First-principles data

Formula	Symmetry	System	Theory	Remark	Result	experimental value
CdZnGe2O6	R3	on the lattice of CdZnSn2O6	GGA-PBEsol	-	mean distance to the nearest neighbour 1.984 Å; mean distance from the Ge site to its 6 nearest neighbours 1.995 Å	-
GeLa2NiO6	P4/mmm, No. 123	-	AM05	-	net moment 0.05 μB/atom	-
vanadium niobium oxide (VNbO4)	I-4m2, No. 119	ferromagnetic (001) sheets with alternating magnetization	GGA-PBEsol	doubtful	density of states within about 0.4 eV of the Fermi level 0.529 states/eV per atom	-
Ta	Im-3m, No. 229	external pressure of 5 GPa	GGA-PBE	-	volume 17.8 Å³/atom	Ta (Im-3m) at ambient pressure: volume 18.01 Å³/atom (diffraction)
Ba2O6SbTa	P4/mmm, No. 123	-	GGA-PBE	-	density 7.219 g/cm³; mean distance to the nearest neighbour 2.244 Å; lattice constant a 4.236 Å; lattice constant c 8.633 Å; mean distance from the Sb site to its 6 nearest neighbours 2.199 Å	-
K2TaSbO6	P4/mmm	+1% uniaxial strain along [110]	rSCAN	doubtful	hole mass (harmonic mean over directions) 1.225 m_e	-
L10 MnNi	P4/mmm, No. 123	external pressure of 9 GPa	GGA-PBE	doubtful: the run may have ended in a false, metastable or unconverged electronic or spin state	change in volume -5.306 %	-
indium gallium aluminum nitride (In2GaAl5N8)	P3m1, No. 156	biaxially strained by -1.6% in the (0001) plane	GGA-PBE	-	mean electron mass 0.25 m_e	-
WS2	-	sheet, +1% uniaxial strain along a shortest lattice vector	GGA-PBE	-	energy relative to the unstrained cell 1.220 meV/atom; uniaxial stress, positive in tension 1.314 N/m	-
GeSiN2O	P21	+0.75% biaxial strain in the (100) plane	HSE06@PBE	-	calculated band gap 5.07 eV	-
GaInO3	Cm	-	MACE-MPA-0 (machine-learned potential)	-	energy of formation -1.78 eV/atom	-
indium aluminum gallium oxide (In2AlGaO6)	Cm, No. 8	biaxially strained by -0.8% in the (001) plane	GGA-PBEsol	-	calculated band gap 1.71 eV	-
ordered In0.5Ga0.5N	P-4m2, No. 115	strained +3.6% in shear between [110] and [001]	GFN1-xTB (tight binding)	without LO-TO splitting	top optical phonon 439 cm-1	-
wurtzite AlN	P63mc	-	AM05	-	volume 10.5 Å³/atom	volume 10.43 Å³/atom (diffraction)
ScTaNb2Mn2 intermetallic	Imm2, No. 44	external pressure of 10 GPa	GGA-PBEsol	-	density of states within about 0.2 eV of the Fermi level 0.711 states/eV per atom	-
MnCuCd2	P4/mmm	-	DFT-LDA	-	calculated band gap 0.00 eV	-
α-Zr	-	+1% strain applied along the [0001] axis	GGA-PBEsol	-	lowest optical phonon at the zone centre (negative if imaginary) 61.12 cm⁻¹	-
CrHfNO	R3m, No. 160	-	DFT-LDA	-	calculated band gap 0.00 eV	-
ZrTiSi2	Pmm2	-	DFT-LDA	-	bulk modulus 134 GPa	-
Se2Si	C2, No. 5	biaxially strained by +1% in the (001) plane	GGA-PBEsol	-	calculated smallest direct gap 1.525 eV	-
3C-CSi	-	-	GGA-PBEsol	-	calculated smallest direct gap 4.443 eV	smallest direct gap 6.0 eV (cubic, 300 K)
Ta4Co6RhCu intermetallic	Cm, No. 8	external pressure of 1.5 GPa	GGA-PBEsol	-	calculated band gap 0.00 eV	-
LaY4N5	R-3m	-1% biaxial strain in the (0001) plane	HSE	-	calculated band gap 0.92 eV	-
zirconium oxide (ZrO2)	P4_2/nmc, No. 137	-	RPBE	-	calculated smallest direct gap 4.170 eV	ZrO2 (tetragonal, P42/nmc): smallest direct gap 5.87 eV (film, nanostructure, 5 nm layers in Al2O3 nanolaminate, Al2O3 absorption subtracted, optical transmission and reflection)